Computed values

trigonal S3 Se1 Te2 Zn6 (P3m1), +0.8% isotropic strain within the (0001) plane by PBEsol => calculated band gap 0.36 eV
monoclinic O4 Si1 Sn1 (C2/m) by PBEsol => calculated band gap 2.70 eV
cubic Al3 Ga1 N4 (P-43m) by GW (G0W0@PBE) => calculated band gap 4.75 eV; vs measured: Al3 Ga1 N4 (alloy, P63mc): band gap 5.2 eV (film, doped, 295 K, photoluminescence)
hexagonal Cd1 Pb1 S1 Se1 (P-6m2), under 6 GPa by PBEsol+D3(BJ) => calculated band gap 0.00 eV
GaAlPBi (Pmm2) by PBEsol => calculated band gap 0.00 eV
tetragonal platinous oxide by HSE06 => calculated band gap 0.95 eV; vs measured: PtO (phase not stated): band gap 1.3 eV (anodic passive film on the metal)
trigonal Al8 As3 P2 Sb3 (P3m1) by HSE06 => calculated band gap 0.89 eV
rhombohedral Ga1 In1 O3 (R-3) by HSE06+D3(BJ) => calculated band gap 3.45 eV; vs measured: Ga1 In1 O3 (β-Ga2O3 type, C2/m): band gap 3.3 eV (approximate)